Calculated properties

At the MACE-MPA-0 (machine-learned potential) level, Ta4CN3 (space group P-3m1) shows a K$_0$ of 342 GPa. According to PBEsol+D3(BJ), Li4CaB2O6 (space group Pnnm) (+3% biaxial strain in the (100) plane) (remark: doubtful) has a hole conductivity effective mass (directional harmonic mean) of 3.760 m_0. At the GW (G0W0 from PBEsol) level, LiNbO3-type MgSiO$_3$ shows a calculated band gap of 7.74 eV. As measured, MgSiO3 (enstatite, Pbca) has a band gap of 8.8 eV (300 K, normal-incidence specular reflectance). At the LDA (VWN) level, an isolated sheet of SnCuO$_2$ (remark: doubtful) shows a mean density of states in a window of roughly ±0.2 eV centred on E$_F$ of 0.261 states/eV per atom. According to GGA-PBE, HfTa$_3$NbC$_5$ (space group #44) has a mean density of states in a window of roughly ±0.2 eV centred on E$_F$ of 0.289 states/eV per atom. At the GGA-PBEsol level, an isolated sheet of NbS$_2$ shows a heat of formation of -1.12 eV atom⁻¹. At the rev-vdW-DF2 level, PdSe$_2$ (space group #205) shows an average volume per atom of 20.1 Å^3/atom. In the lab, PdSe2 (Pbca) shows a volume of 21.20 Å³/atom (diffraction). At the AM05 level, PbCuH4 (space group P4/mmm, no. 123) (on the lattice of PbCdH4) shows a mean density of states in a window of roughly ±0.2 eV centred on E$_F$ of 0.309 states/eV per atom. At the GGA-PBE level, Mn3SnC (space group R-3m) shows an average volume per atom of 12.1 Å^3/atom. At the GGA-PBEsol level, AgBiO$_2$ (space group #15) shows a CBM effective mass of 0.47 m_0. According to MACE-MPA-0 (machine-learned potential), Cd$_3$MnS$_4$ (space group #25) has a Debye characteristic temperature from elastic data of 212.7 K. According to MACE-MPA-0 (machine-learned potential), Mg$_2$TiSnO$_6$ (space group #146) (remark: without LO-TO splitting) has a maximum zone-center phonon frequency (no LO-TO splitting) of 661 cm⁻¹. At the PBEsol+U level, LuBiAl2O6 (space group P4/mmm) shows a calculated E$_g$ (direct) of 3.036 eV. At the GGA-PBE level, cristobalite-like BPO$_4$ (biaxial ε$_∥$ = -3%, (001) plane) shows an E(ε) − E(0) of 6.410 meV atom⁻¹ and an average in-plane stress (tensile positive) of -2.686 GPa. At the GGA-PBEsol level, CdAs$_2$O$_6$ (space group #162) (biaxial ε$_∥$ = +1.5%, (0001) plane) shows an E(ε) − E(0) of 5.797 meV atom⁻¹ and an average in-plane stress (tensile positive) of 5.752 GPa. According to PET-OMat-S (machine-learned potential), PbSi$_5$N$_8$ (space group #166) (biaxial ε$_∥$ = +3%, (0001) plane) has an average volume per atom of 10.1 Å^3/atom.